Calculated properties

We ran DFT-PBE on SnHfO4 [Cmmm] (remark: without LO-TO splitting) and found that its ω_max(Γ) is 738 cm-1.
When rock-salt TaC [Fm-3m] is calculated with revPBE (remark: without LO-TO splitting), the ω_max(Γ) is 533 cm-1.
When delafossite AgInO2 [R-3m] is calculated with DFT-r2SCAN (remark: without LO-TO splitting), the ω_max(Γ) is 610 cm-1. Experiment gives it a highest zone-centre phonon of 614 cm⁻¹ (3-layer polytype, powder, Raman).
We ran DFT-r2SCAN on rhombohedral MgZn4S5 [R3m] (+3% equibiaxial strain in (0001)) (remark: without LO-TO splitting) and found that its ω_max(Γ) is 382 cm-1.
When monoclinic Ge3Si2C7 [Cm] is calculated with PET-MAD-S 1.6 (machine-learned potential) (remark: without LO-TO splitting), the ω_max(Γ) is 1134 cm-1.
When ZrNbSiGe [Pmm2] is calculated with PET-MAD-S 1.6 (machine-learned potential) (remark: without LO-TO splitting), the ω_max(Γ) is 358 cm-1.
We ran PET-OMat-S (machine-learned potential) on full-Heusler NbFe2Al [Fm-3m] (remark: without LO-TO splitting) and found that its ω_max(Γ) is 333 cm-1.
When ZrTiC2 [P-6m2] is calculated with PET-OMAD-S (machine-learned potential) (remark: without LO-TO splitting), the ω_max(Γ) is 628 cm-1.
When Y3Sc2BN6 [Cm] is calculated with SevenNet-0 (machine-learned potential) (remark: without LO-TO splitting), the ω_max(Γ) is 1175 cm-1.
We ran DFT-PBE on Al2PAs [P3m1] (+2% biaxial strain in the (0001) plane) (remark: without LO-TO splitting) and found that its ω_max(Γ) is 397 cm-1.
We ran GFN1-xTB (tight binding) on 2H-WSe2 (at 6 GPa) (remark: without LO-TO splitting) and found that its ω_max(Γ) is 326 cm-1. When WSe2 (P63/mmc) at ambient pressure is measured, the highest zone-centre phonon is 310 cm⁻¹ (resonant Raman scattering).
We ran DFT-PBE on zinc-blende InP [F-43m] (remark: without LO-TO splitting) and found that its ω_max(Γ) is 283 cm-1. Experiment gives it a highest zone-centre phonon of 302 cm⁻¹ (zinc blende, confocal micro-Raman).
We ran DFT-PBEsol on monoclinic Ga4PAs3 [Cm] (remark: without LO-TO splitting) and found that its ω_max(Γ) is 342 cm-1.
When trigonal Sn3SeTe2 [P-3m1] ((0001) in-plane biaxial strain of +2.4%, no out-of-plane cell relaxation) is calculated with DFT-PBEsol (remark: without LO-TO splitting), the ω_max(Γ) is 133 cm-1.
We ran DFT-PBEsol on a sheet of SnSb2S2Te2 (-0.5% biaxial strain in its plane) (remark: without LO-TO splitting) and found that its ω_max(Γ) is 238 cm-1.
We ran DFT-PBEsol on cubic Al4PAs3 [P-43m] (under uniaxial strain of -1% in the [001] direction) (remark: without LO-TO splitting) and found that its ω_max(Γ) is 397 cm-1.
When tetragonal HfTaB2 [P4/mmm] (in the HfTaC2 lattice) is calculated with DFT-PBEsol (remark: without LO-TO splitting), the ω_max(Γ) is 723 cm-1.
We ran rev-vdW-DF2 on 2H-CrSe2 (-2% equibiaxial strain in (0001)) (remark: without LO-TO splitting) and found that its ω_max(Γ) is 402 cm-1.
We ran PET-OMAD-S (machine-learned potential) on orthorhombic HfSiO4 [Cmmm] (-2% equibiaxial strain in (001)) (remark: without LO-TO splitting) and found that its ω_max(Γ) is 892 cm-1. In the lab, unstrained HfSiO4 (I41/amd) shows a highest zone-centre phonon of 1018 cm⁻¹ (Raman spectroscopy).
We ran PBE+D3(BJ) on Al4TeSeS2 [P3m1] (remark: without LO-TO splitting) and found that its ω_max(Γ) is 467 cm-1.
We ran DFT-PBEsol on tetragonal LuIn2Ge [P4/mmm] (remark: without LO-TO splitting) and found that its ω_max(Γ) is 157 cm-1.
When tetragonal RuAl2 [I4/mmm] is calculated with TPSS (remark: without LO-TO splitting), the ω_max(Γ) is 445 cm-1.
When ZrNbMn [Imma] is calculated with SevenNet-0 (machine-learned potential) (remark: doubtful: it relaxed to a cell whose proportions differ from the given one's by over 8%; without LO-TO splitting), the ω_max(Γ) is 199 cm-1.
When trigonal Se ((0001) in-plane biaxial strain of +1%, no out-of-plane cell relaxation) is calculated with PBE+D3(BJ) (remark: without LO-TO splitting), the ω_max(Γ) is 204 cm-1. Experiment gives unstrained Se (trigonal, P3121) a highest zone-centre phonon of 233 cm⁻¹ (vibrational spectroscopy).